Crystal, measured, Functional, Volume [Å³/atom]
rutile tungsten(IV) oxide, WO2 (P21/c): volume 11.09 Å³/atom (diffraction), DFT (PBEsol), 10.9